Simulation summary

| Formula | Space group | System | Functional | Remark | Result | experimental value |
|---|---|---|---|---|---|---|
| ordered Ba0.5Sr0.5O | R-3m, No. 166 | - | r²SCAN0 | - | net magnetic moment μ 0.0 Bohr magnetons per atom | - |
| Al2SeTe2 | Imm2, No. 44 | - | r²SCAN+rVV10 | - | ρ 4.33 g/cc; energy above the lowest-energy combination of other phases 22 meV per atom; cohesive energy (E_coh) 3.71 eV atom⁻¹ | - |
| (100)-oriented AsHNa4O5 surface | Pnma, No. 62 | atoms: as cut | band alignment in G0W0 (on r²SCAN's bands) | - | quasiparticle ionisation energy (IE) from G_0W_0 9.78 eV; G0W0 electron affinity 2.37 eV | - |
| Cd2In6Mg3 | P-1, No. 2 | - | r²SCAN+rVV10 | - | mean atomic volume 23 A^3/atom | - |
| WAl12 | Im-3 | - | revTPSS | - | net magnetic moment μ 0.0 Bohr magnetons per atom | - |
| P3TbZn3 | P63/mmc, No. 194 | - | DFT-HSE06 | 4f levels left out | calculated smallest valence-to-conduction band separation at the same k-point 1.91 eV; calculated electronic band gap E_g with SOC included 0.69 eV | - |
| O39Sr20Ta8 | P1, No. 1 | - | DFT-r2SCAN | - | mean atomic volume 15 A^3/atom | - |
| Tl2Hg5Te8 | I-4m2 | - | r²SCAN+rVV10 | - | energy cost of the most favourable interchange of two atoms of different species 0.03 eV | - |
| Al4LiRu3 | Im-3m, No. 229 | - | DFT-r2SCAN | - | G 114 GPa; Young's modulus E 282 GPa | - |
| Hf2NbTl | Cmcm | - | DFT-r2SCAN | - | G 47 GPa; Young's modulus E 125 GPa | - |
| BC4CuN4 | P-43m, No. 215 | - | DD-r²SCANH with spin-orbit coupling | - | DD-r²SCANH E_g(min. direct) − E_g(fundamental) 0.12 eV | - |
| BiOScY | P4/nmm, No. 129 | - | r²SCAN+rVV10 | - | average surface energy of the equilibrium crystal shape 0.80 J/m^2; percentage of total facet area from the dominant form in the equilibrium morphology 49 %; Wulff shape flatness 1.098; particle elongation (Gibbs–Wulff construction) 1; particle sphericity from the Wulff construction 0.94; ΔE_f (5 nm particle) -1.798 eV atom⁻¹ | - |
| HfOTi2 | Cmmm, No. 65 | - | DFT-r2SCAN | - | surface energy of the most stable facet and termination 2.06 J/m^2; work function of the most stable termination of the lowest-energy surface 3.75 eV | - |
| GeSr2 | Pnma, No. 62 | - | HSE06+D3 | - | mean atomic volume 32 A^3/atom | volume = 33.67 Å³/atom (diffraction) |
| MgAl2GeN4 | I-42m | - | derived from a search for surface states (r²SCAN) | may differ on a face or cut of like energy | surface band gap as a percentage of the bulk gap at the semi-local level 66 % | - |
| C8Hf15N8Pt | P1, No. 1 | - | DFT-r2SCAN | - | calculated bandgap energy 0.0 eV | - |
| O9V4 | Pnma, No. 62 | - | r²SCAN+U | - | G 47 GPa; Young's modulus E 123 GPa | - |
| C5Nb5Zr | C2/m, No. 12 | - | DFT-PBEsol | - | bulk modulus K 267 GPa | - |
| GdLa3O6 | Ia-3, No. 206 | - | DFT-r2SCAN | the magnetic order is undecided | net magnetic moment μ 0.7 Bohr magnetons per atom | - |
| CdGd2Ru | Fm-3m, No. 225 | - | DFT-r2SCAN | - | formation energy from the elements -0.2 eV atom⁻¹ | - |
| Bi8Br4RuS16Sb3 | C2/m, No. 12 | - | DFT-HSE06 | - | calculated bandgap energy 0.6 eV | - |
| BaLi2SiTe4 | I-42m, No. 121 | - | HSE06+D3 | - | calculated smallest valence-to-conduction band separation at the same k-point 1.22 eV; calculated electronic band gap E_g with SOC included 1.20 eV; ρ 4.90 g/cc; energy above the lowest-energy combination of other phases -2 meV per atom | - |
| Mg2CdSe3 | Cc | Cl on Se's site | the study of a defect in HSE06 (with r²SCAN+rVV10's lattice and size correction) | - | HSE06 donor ionization energy 0.06 eV; defect acceptor ionization energy E_A − E_V calculated with HSE06 2.82 eV; distance of the deepest charge transition level from the closer band edge, calculated with HSE06 0.06 eV | - |
| Cu8BeAl7O16 | R-3m | - | B3LYP | - | mean atomic volume 10 A^3/atom | - |
| Sm3AgN | Imma | - | DFT-r2SCAN | 4f moments left out | net magnetic moment μ 0.0 Bohr magnetons per atom | - |
| AlHfNa4O12PSi2 | Cc, No. 9 | - | DFT-r2SCAN | - | mean atomic volume 12 A^3/atom | - |
| CrCu16Mg7Sn8Te32 | I222, No. 23 | - | r²SCAN+rVV10 | - | calculated bandgap energy 0.0 eV | - |
| (20-1)-oriented Bi3S6Te surface | P21/m, No. 11 | - | r²SCAN+rVV10 | - | surface energy σ 0.3 J/m^2 | - |
| Ge3La8STe4 | R-3m, No. 166 | - | DFT-HSE06 | - | calculated bandgap energy 0.0 eV | - |
| CdS | P63mc | (11-23) surface | r²SCAN+rVV10 | may be polar | surface energy σ 0.7 J/m^2 | - |
| Mg30NaO32Y | P4/mmm, No. 123 | - | DFT-r2SCAN | - | mean atomic volume 10 A^3/atom | - |
| Fe2Si2Zr | I4/mmm, No. 139 | no spin | DFT-r2SCAN | - | ρ 6.34 g/cc; cohesive energy (E_coh) 5.35 eV atom⁻¹; N(E_F) 0.516 per eV per atom | - |